Simulation summary

Calculations on rock-salt YAs (space group Fm-3m) with GGA-PBE yield a cell volume per atom of 24.7 Å^3/atom. Experiment gives it a volume of 24.21 Å³/atom (diffraction).